First-principles data

Formula; Space group; System; experiment; Functional; Result
triclinic Ge2Mn13; #2; -; -; r2SCAN meta-GGA; "largest atomic moment 3.78 μB; magnetisation 0.00 T; size of the spin polarisation at Fermi level 0.00 %; lead of parallel spins over the best other order -148 meV per magnetic atom"
W6Re2PtC7; P-6m2; -; -; r2SCAN meta-GGA; bulk modulus 389 GPa
orthorhombic Ac3BaCu2N4; #38; -; -; r2SCAN meta-GGA; "surface energy of the lowest termination of the easiest face 0.58 J/m²; work function of the lowest termination of the easiest face 2.00 eV"
orthorhombic BCuPt2 (150) surface; #63; -; -; r2SCAN meta-GGA; surface energy 1.48 J/m2
Sc2GeC; P63/mmc; (10-10) surface; -; RPBE; adsorption energy of N by RPBE -0.59 eV
Heusler alloy GeRu2Ti; -; -; -; HSE06 hybrid DFT; volume 13.6 Å³/atom
triclinic As5Ge2Ir7Ta6; #1; -; -; r2SCAN meta-GGA; net magnetic moment 0.00 μB/atom
triclinic O8W2Zr; #2; -; O8W2Zr (P213): band gap = 4.0 eV; G0W0 with spin-orbit coupling; calculated band gap 2.68 eV